| formula | symmetry | case | functional | remark | result | experiment |
|---|---|---|---|---|---|---|
| cubic rhenium trioxide | - | -3% (111) biaxial strain | SevenNet-0 (machine-learned potential) | - | cell volume per atom 13.3 Å3/atom | unstrained ReO3 (Pm-3m): volume = 13.02 Å³/atom (diffraction) |
| hcp scandium | P6$_{3}$/mmc, #194 | - | PBEsol | - | cell volume per atom 23.6 Å3/atom | volume = 24.81 Å³/atom (diffraction) |
| AlB2-type yttrium diboride | - | +0.75% (10$\bar{1}$0) biaxial strain | r2SCAN | - | cell volume per atom 12.3 Å3/atom | unstrained YB2 (P6/mmm): volume = 12.12 Å³/atom (diffraction) |
| zinc blende aluminum arsenide | - | - | GW (G₀W₀@PBE) | - | theoretical band gap E$_{g}$ 1.94 eV | band gap = 2.2 eV (298 K) |
| NaAlSi | P4/nmm, #129 | +2% (001) biaxial strain | PBEsol | - | cell volume per atom 21.1 Å3/atom | unstrained NaAlSi (P4/nmm): volume = 21.03 Å³/atom (diffraction) |
| wurtzite zinc sulfide | P6$_{3}$mc, #186 | - | PET-OMAD-S (machine-learned potential) | - | average κ$_{L}$ at 300 K 42.96 W m⁻¹ K⁻¹; lattice thermal conductivity κ$_{⊥}$ (normal to c) at 300 K 42.17 W m⁻¹ K⁻¹; c-axis phonon thermal conductivity κ$_{ph}$ at T = 300 K 44.54 W m⁻¹ K⁻¹; isotropic average of the lattice thermal conductivity tensor at 300 K in the absence of isotopic disorder 48.97 W m⁻¹ K⁻¹ | ZnS (phase not stated): thermal conductivity = 27 W/(m K) (polycrystal, CVD, multispectral grade); ZnS (wurtzite, P63mc): thermal conductivity = 27 W/(m K) (in the basal plane); ZnS (zincblende, F-43m): thermal conductivity = 26.4 W/(m K) (273 K, natural mineral) |
| SrCd2Ge2 | I4/mmm | - | r2SCAN | doubtful: it includes the strain energy of another functional's geometry | enthalpy of formation -0.36 eV per atom | - |
| L12 Pt$_{3}$Sn | Pm$\bar{3}$m, #221 | - | r2SCAN | - | mean density of states in a window of roughly ±0.2 eV centred on E$_{F}$ 0.274 states/eV per atom; ⟨v$_{F}$⟩ 3.291 10⁵ m/s | - |
| orthorhombic OsB2 | Pmmn | -1.2% biaxial strain in the (010) plane | PBE | - | cell volume per atom 9.1 Å3/atom | unstrained OsB2 (Pmmn): volume = 9.18 Å³/atom (diffraction) |
| 3C-gallium phosphide | - | external pressure of 2 GPa | PBEsol | - | cell parameter a 5.399 angstrom; mass per unit volume 4.251 g cm⁻³; mean nearest-neighbor separation 2.338 angstrom; shortest Ga–neighbor distance in the first coordination shell 2.338 angstrom; first-shell Ga bond distance (max.) 2.338 angstrom; relative change in volume ΔV/V$_{0}$ -2.213 % | GaP (F-43m) at ambient pressure: density = 4.14 g/cm³; GaP (zinc blende, F-43m) at ambient pressure: a = 5.45 Å |
| NbWC | Pmn2$_{1}$, #31 | - | PET-OMAD-S (machine-learned potential) | - | enthalpy of formation -0.35 eV per atom | - |
| marcasite FeS2 | Pnnm | at 15 GPa | PBEsol | - | cell volume per atom 12.1 Å3/atom | FeS2 (Pnnm) at ambient pressure: volume = 13.61 Å³/atom (diffraction) |
| LaInGe | P6$_{3}$/mmc, #194 | - | PBE | - | cell volume per atom 26.6 Å3/atom | - |
| ordered CdS$_{0.5}$Te$_{0.5}$ | P$\bar{4}$m2, #115 | +0.75% (001) biaxial strain | PBEsol | - | theoretical band gap E$_{g}$ 0.42 eV | - |
| half-Heusler LuPtSb | - | - | PBEsol | - | ν$_{H}$ 0.296; longitudinal acoustic velocity (polycrystalline average) 3.925 km/s; transverse acoustic velocity v$_{T}$ in polycrystalline form 2.113 km/s; elastic Debye temperature θ$_{D}$ 249.0 K | - |
| delafossite copper gallium oxide | - | external pressure of 10 GPa | PBEsol | - | theoretical band gap E$_{g}$ 1.17 eV | CuGaO2 (R-3m) at ambient pressure: band gap = 2.55 eV (powder, optical absorption) |
| NaInO$_{2}$ (sodium indate) | R$\bar{3}$m, #166 | - | LDA | - | electron effective mass 0.27 m_0 | - |
| RuCu | P$\bar{6}$m2, #187 | same cell size and shape as RuIr | PBEsol | - | mean density of states in a window of roughly ±0.2 eV centred on E$_{F}$ 1.399 states/eV per atom; ⟨v$_{F}$⟩ 3.329 10⁵ m/s | - |
| SrAu$_{2}$Si$_{2}$ | I4/mmm, #139 | - | LDA | - | cell volume per atom 18.9 Å3/atom | volume = 19.36 Å³/atom (diffraction) |
| WMoGeSi | P3m1, #156 | - | r2SCAN | - | lowest optical phonon frequency at Γ (imaginary shown as negative) 164.5 1/cm; basal-plane ρ$_{e}$-ph at 300 K 25.26 μΩ cm; c-axis resistivity due to electron-phonon scattering at 300 K 11.69 μΩ cm; total EPC strength λ 0.236; mean free path of electrons at 300 K 11.79 nm | - |
| ZrGeC$_{2}$ | P3m1, #156 | - | PBEsol | without LO-TO splitting | highest phonon wavenumber at q = 0 (without LO–TO splitting) 670 1/cm | - |
| TiSiC$_{2}$ | P$\bar{4}$m2, #115 | -2.4% (110) biaxial strain | GW (G₀W₀@PBE) | - | theoretical band gap E$_{g}$ 1.04 eV | - |
| LiF | Fm-3m | +2% biaxial strain in the (111) plane, other dimensions held | PET-MAD-S 1.6 (machine-learned potential) | - | E(ε) − E(0) 3.495 meV atom⁻¹; average in-plane stress (tensile positive) 3.332 GPa | - |
| orthorhombic silicon disulfide | - | -1.2% (100) biaxial strain | MACE-MPA-0+D3(BJ) (machine-learned potential) | - | cell volume per atom 23.8 Å3/atom | unstrained SiS2 (Ibam): volume = 24.65 Å³/atom (diffraction) |